Simulation summary

N2 Sr1 V1 (P2<sub>1</sub>/c, #14) by PBEsol -> shortest nearest-neighbor distance 1.807 Å
TlVO3 (Pbcm), (010) surface, 11.0 Å film by r2SCANh -> computed smallest valence-to-conduction band gap at the same k-point 3.724 eV
NiAs-type CrSb (P63/mmc), (11-20) surface, 6.0 Å film by r²SCAN -> E<sub>vac</sub> − E<sub>F</sub> 4.59 eV
Re1 S1 Te1 (R3m, #160) by r2SCAN+rVV10 -> DOS within ~0.2 eV of E<sub>F</sub> 0.765 states/eV per atom, mean Fermi velocity ⟨v<sub>F</sub>⟩ 3.052 10⁵ m/s
Hf1 O4 Sn1 (P-4m2, #115) by PBE -> mean high-frequency relative permittivity 5.259, orientationally averaged refractive index in the long-wavelength limit 2.293
TiAl2 (I41/amd), (001) surface, 6.0 Å film by EAM (force field) -> surface energy γ 1.08 J/m²
wurtzite CdTe (P6<sub>3</sub>mc, #186), (10-10) surface plane, 4.0 Å thick film by r2SCAN+rVV10 -> electron affinity (EA) 3.54 eV; vs expt.: CdTe (zinc blende, F-43m): electron affinity 4.28 eV (300 K)
O2 Si1 (P6<sub>4</sub>22, #181) by r²SCAN -> average volume per atom 13.6 Å³/atom; vs expt.: volume 13.23 Å³/atom (diffraction)
1T-PdTe<sub>2</sub>, (10-10) surface plane, 7.0 Å thick film by PBEsol -> mean nearest-neighbour (NN) spacing 2.628 Å, z<sub>max</sub> − z<sub>min</sub> of the slab's atomic positions 5.427 Å, shortest nearest-neighbor distance 2.624 Å
Ga4AlSb5 (Imm2), (100) surface, 6.5 Å film by HSE06 -> electron affinity (EA) 4.47 eV
ordered AgBr<sub>0.5</sub>Cl<sub>0.5</sub> (P4/mmm, #123) by GFN1-xTB (tight binding) -> Debye temperature Θ<sub>D</sub> from the average sound velocity 144.6 K
Al1 As3 Ga1 In1 (Imm2, #44), neutral missing Ga atom, 30-atom supercell, referenced to the pure elements by SevenNet-0+D3(BJ) (machine-learned potential) -> energy of formation 2.06 eV